Calculated properties

- GeO4Si (F-43m, cubic): B3LYP theoretical energy gap 6.3 eV
- BiCsMg (P4/nmm, tetragonal): PBEsol+SOC (remark: without LO-TO splitting) highest Γ-point phonon frequency 229 cm⁻¹
- AlGeNd (I41md, tetragonal), +2.4% biaxial strain parallel to (001): WC total magnetic moment per atom 1.2 μ_B/atom; vs lab value: unstrained AlGeNd (LaPtSi-type tetragonal, I41md): saturation moment per atom 0.9667 μB (single crystal, in a saturating field, 2 K, magnetisation)
- Ge2O8SiSn (P3, trigonal), pressurized to 5 GPa: rigid-ion Morse (force field) volume 18 Å³ per atom
- D023 Al3Hf (I4/mmm, tetragonal), uniaxially strained by +2% along [001]: PBEsol unit-cell parameter a 3.953 Å, c lattice constant 17.40 Å, ρ 6.336 g/cc, average distance from each atom to its closest neighbor 2.796 Å, minimum first-shell coordination distance d_min of Hf 2.796 Å, longest Hf–X distance (X = first-shell neighbor) 3.005 Å; vs lab value: unstrained Al3Hf (I4/mmm): a = 3.988, c = 17.157 Å (diffraction); unstrained Al3Hf (I4/mmm): density 6.31 g/cm³ (X-ray)
- c-BN: r2SCAN+D3(BJ) volume 6 Å³ per atom; vs lab value: volume 5.91 Å³/atom (diffraction)
- 2H-Se2W (P63/mmc, hexagonal), ε_biax = +1% in the (0001) plane, all other strains zero: PBE+D3(BJ) energy relative to the unstrained structure 2.773 meV/atom, average in-plane normal stress (+ tensile, − compressive) 2.280 GPa
- Pb3S2Se2Zn (I4/mmm, tetragonal): PET-OMAD-S (machine-learned potential) bulk modulus 54 GPa
- PtSe (P42/mmc, tetragonal): PBEsol volume 21 Å³ per atom
- NaLiTaNbSe6 (R3): MACE-MPA-0+D3(BJ) (machine-learned potential) lowest optical-branch frequency at the BZ center (negative for an imaginary mode) 29.36 cm⁻¹
- SSeSn (P3m1, trigonal), ε_biax = +1.6% in the (0001) plane, all other strains zero: PBE+D3(BJ) effective mass of electrons 0.33 m0
- Ge2Si9Sn3 (R3m, rhombohedral): PET-OMat-S (machine-learned potential) elastic constant C11 103.5 GPa, elastic constant C12 35.61 GPa, elastic constant C13 50.50 GPa, elastic constant C33 91.12 GPa, elastic constant C44 -38.97 GPa
- Ga3InO6 (R-3, rhombohedral), ordered, space group R-3, 12% unlike pairs: GFN1-xTB (tight binding) volume 11 Å³ per atom
- Ca2ScNbO6 (P4/mmm): PW91 (remark: doubtful) effective mass of electrons 0.41 m0
- Cl2MnS4Sc2 (I4/mmm, tetragonal): PW91 (remark: doubtful: the average over energy may be far from the value at the Fermi level itself, and can even change the other way) degree of spin polarisation around E_F 89.96 %
- Ru (Fm-3m): PBE near-Fermi-level density of states (DOS, window half-width ≈ 0.2 eV) 1.114 states/eV per atom, average band velocity magnitude at E_F 6.648 10⁵ m/s, VRH shear modulus G 182.6 GPa, polycrystalline Young's modulus (Hill) 457.5 GPa, elastic constant C11 469.1 GPa, elastic constant C12 227.3 GPa; vs lab value: Ru (P63/mmc): shear modulus 172 GPa, Young's modulus 414 GPa (static)